Calculated properties

formula, symmetry, case, experimental value, theory, result
Fe5CoSi2, P-4m2, -, -, DFT (PBEsol), lattice parameter along the a axis 3.907 angstrom; lattice parameter c 5.527 angstrom; D_calc 7.761 g/cm3; ⟨dNN⟩ 2.386 angstrom
powellite (MoCaO4), -, at 4 GPa, "MoCaO4 (I41/a) at ambient pressure: a = 5.23, c = 11.44 Å; MoCaO4 (powellite, I41/a) at ambient pressure: density = 4.23 g/cm³ (specific gravity of mineral)", HSE06 hybrid DFT, lattice parameter along the a axis 5.177 angstrom; lattice parameter c 11.25 angstrom; D_calc 4.407 g/cm3; ⟨dNN⟩ 1.871 angstrom; smallest first-neighbour distance of oxygen 1.762 angstrom; longest center-to-vertex distance in the O coordination polyhedron 1.762 angstrom
orthorhombic PdIrLa, Imma, "(001) biaxial strain, ε = +4.5%", -, r2SCAN meta-GGA, lattice parameter along the a axis 5.682 angstrom; length of lattice vector b 5.719 angstrom; lattice parameter c 7.334 angstrom; D_calc 12.19 g/cm3; ⟨dNN⟩ 2.833 angstrom; smallest first-neighbour distance of lanthanum 3.050 angstrom
orthorhombic AuAg2Pt3Mg6Ba3, Fmm2, -, -, r2SCAN meta-GGA, lattice parameter along the a axis 6.283 angstrom; length of lattice vector b 18.90 angstrom; lattice parameter c 12.29 angstrom; D_calc 7.079 g/cm3; ⟨dNN⟩ 2.863 angstrom; smallest first-neighbour distance of gold 2.810 angstrom
rhombohedral Al2Ga2Sc3N7, R3m, -, -, HSE06 hybrid DFT, lattice parameter along the a axis 3.039 angstrom; lattice parameter c 51.74 angstrom; D_calc 5.131 g/cm3; ⟨dNN⟩ 2.127 angstrom; smallest first-neighbour distance of gallium 2.116 angstrom; longest center-to-vertex distance in the Ga coordination polyhedron 2.141 angstrom
SrTa2O6, P4/mmm, -1% biaxial strain in the (001) plane, -, HSE06 hybrid DFT, lattice parameter along the a axis 3.890 angstrom; lattice parameter c 8.003 angstrom; D_calc 7.481 g/cm3; ⟨dNN⟩ 2.038 angstrom; smallest first-neighbour distance of tantalum 1.907 angstrom; longest center-to-vertex distance in the Ta coordination polyhedron 2.095 angstrom
monoclinic Al2Cu6CoRu3, Cm, -, -, DFT (PBEsol), lattice parameter along the a axis 13.35 angstrom; length of lattice vector b 3.967 angstrom; lattice parameter c 6.250 angstrom; D_calc 9.021 g/cm3; ⟨dNN⟩ 2.469 angstrom; β (conventional cell) 117.5 deg
Ba3Ag3AuIn2, Cm, +0.5% biaxial strain in the (100) plane, -, r2SCAN meta-GGA, lattice parameter along the a axis 12.15 angstrom; length of lattice vector b 5.008 angstrom; lattice parameter c 9.635 angstrom; D_calc 7.049 g/cm3; ⟨dNN⟩ 3.049 angstrom; smallest first-neighbour distance of silver 2.831 angstrom
zircon-type HfSiO4, -, -1% strain applied along the [001] axis, "unstrained HfSiO4 (hafnon, I41/amd): a = 6.573, c = 5.964 Å; unstrained HfSiO4 (hafnon, zircon type, I41/amd): density = 6.976 g/cm³ (from X-ray cell)", HSE06 hybrid DFT, lattice parameter along the a axis 6.580 angstrom; lattice parameter c 5.887 angstrom; D_calc 7.052 g/cm3; ⟨dNN⟩ 1.701 angstrom; smallest first-neighbour distance of hafnium 2.114 angstrom; longest center-to-vertex distance in the Hf coordination polyhedron 2.233 angstrom
hexagonal CoTiGe, P-62m, -, "a = 6.222, c = 3.727 Å (Fe2P type, hexagonal, X-ray diffraction)", DFT (PBEsol), lattice parameter along the a axis 6.087 angstrom; lattice parameter c 3.720 angstrom; D_calc 7.487 g/cm3; ⟨dNN⟩ 2.438 angstrom; smallest first-neighbour distance of cobalt 2.359 angstrom; longest center-to-vertex distance in the Co coordination polyhedron 2.945 angstrom
tetragonal CoNbZrSi2, I-4m2, -, -, r2SCAN meta-GGA, lattice parameter along the a axis 3.810 angstrom; lattice parameter c 10.97 angstrom; D_calc 6.243 g/cm3; ⟨dNN⟩ 2.502 angstrom
C3H5Cl5NNb, Pna21, -, "a = 13.627, b = 10.111, c = 7.926 Å (293 K, diffraction, on the paper's own axes)", r²SCAN+D3(BJ), lattice parameter along the a axis 13.38 angstrom; length of lattice vector b 9.779 angstrom; lattice parameter c 7.868 angstrom; D_calc 2.099 g/cm3; ⟨dNN⟩ 1.588 angstrom
AuVF6, R-3, +2% uniaxial strain along [0001], -, HSE06 hybrid DFT, lattice parameter along the a axis 5.422 angstrom; lattice parameter c 15.26 angstrom; D_calc 4.640 g/cm3; ⟨dNN⟩ 1.870 angstrom; smallest first-neighbour distance of gold 2.487 angstrom; longest center-to-vertex distance in the Au coordination polyhedron 2.487 angstrom
monoclinic AlMn3Te6, Pm, at 4.5 GPa, -, DFT (PBEsol), lattice parameter along the a axis 6.669 angstrom; length of lattice vector b 3.840 angstrom; lattice parameter c 9.190 angstrom; D_calc 6.917 g/cm3; ⟨dNN⟩ 2.600 angstrom; smallest first-neighbour distance of tellurium 2.528 angstrom
orthorhombic ordered Ga0.5Al0.5P0.5As0.5, Pmm2, -, -, DFT (PBEsol), lattice parameter along the a axis 3.932 angstrom; length of lattice vector b 3.934 angstrom; lattice parameter c 5.556 angstrom; D_calc 3.914 g/cm3; ⟨dNN⟩ 2.393 angstrom; smallest first-neighbour distance of gallium 2.380 angstrom
monoclinic C8H8N2O2, C2/c, at 3 GPa, "C8H8N2O2 (C2/c): a = 10.186, b = 11.051, c = 7.654 Å (133 K, on the paper's own axes)", HSE06+D3, lattice parameter along the a axis 9.343 angstrom; length of lattice vector b 10.43 angstrom; lattice parameter c 7.427 angstrom; D_calc 1.705 g/cm3; ⟨dNN⟩ 1.113 angstrom
monoclinic SnCu3In2Sb3, Cm, -1.5% strain applied along the [010] axis, -, r2SCAN meta-GGA, lattice parameter along the a axis 15.38 angstrom; length of lattice vector b 4.411 angstrom; lattice parameter c 6.429 angstrom; D_calc 7.446 g/cm3; ⟨dNN⟩ 2.751 angstrom; longest center-to-vertex distance in the Cu coordination polyhedron 2.976 angstrom
monoclinic PtNi, P2/m, +2% strain applied along the [001] axis, -, DFT (PBEsol), lattice parameter along the a axis 6.397 angstrom; length of lattice vector b 2.657 angstrom; lattice parameter c 9.163 angstrom; D_calc 16.23 g/cm3; ⟨dNN⟩ 2.557 angstrom; smallest first-neighbour distance of platinum 2.525 angstrom
trigonal Cu4NiCo5, P3m1, -, -, DFT (PBEsol), lattice parameter along the a axis 2.464 angstrom; lattice parameter c 20.46 angstrom; D_calc 9.377 g/cm3; ⟨dNN⟩ 2.448 angstrom
Y4SeTe5, C2/m, +1.2% biaxial strain in the (010) plane, -, r2SCAN meta-GGA, lattice parameter along the a axis 19.05 angstrom; length of lattice vector b 4.281 angstrom; lattice parameter c 8.784 angstrom; D_calc 5.124 g/cm3; ⟨dNN⟩ 3.007 angstrom; smallest first-neighbour distance of selenium 3.063 angstrom
monoclinic C13H10N4O5, C2, -, "a = 20.95, b = 4.712, c = 6.715 Å (single crystal, single-crystal X-ray diffraction, on the paper's own axes)", HSE06+D3, lattice parameter along the a axis 20.79 angstrom; length of lattice vector b 4.680 angstrom; lattice parameter c 6.720 angstrom; D_calc 1.596 g/cm3; ⟨dNN⟩ 1.147 angstrom; β (conventional cell) 105.8 deg
β-Cu2BaS2, -, +1.5% strain applied along the [110] axis, unstrained Cu2BaS2 (I4/mmm): a = 3.91 Å, r2SCAN meta-GGA, lattice parameter along the a axis 3.903 angstrom; lattice parameter c 12.60 angstrom; D_calc 5.686 g/cm3; ⟨dNN⟩ 2.563 angstrom; smallest first-neighbour distance of barium 3.251 angstrom; longest center-to-vertex distance in the Ba coordination polyhedron 3.303 angstrom
orthorhombic La6GePb2, Amm2, -, -, r2SCAN meta-GGA, lattice parameter along the a axis 4.518 angstrom; length of lattice vector b 14.84 angstrom; lattice parameter c 8.806 angstrom; D_calc 7.430 g/cm3; ⟨dNN⟩ 3.176 angstrom
trigonal ordered Hf0.5Zr0.5SiC2, P3m1, "(0001) biaxial strain, ε = +1.5%", -, r2SCAN meta-GGA, lattice parameter along the a axis 3.377 angstrom; lattice parameter c 10.93 angstrom; D_calc 5.752 g/cm3; ⟨dNN⟩ 1.983 angstrom; smallest first-neighbour distance of zirconium 2.118 angstrom; longest center-to-vertex distance in the Zr coordination polyhedron 2.217 angstrom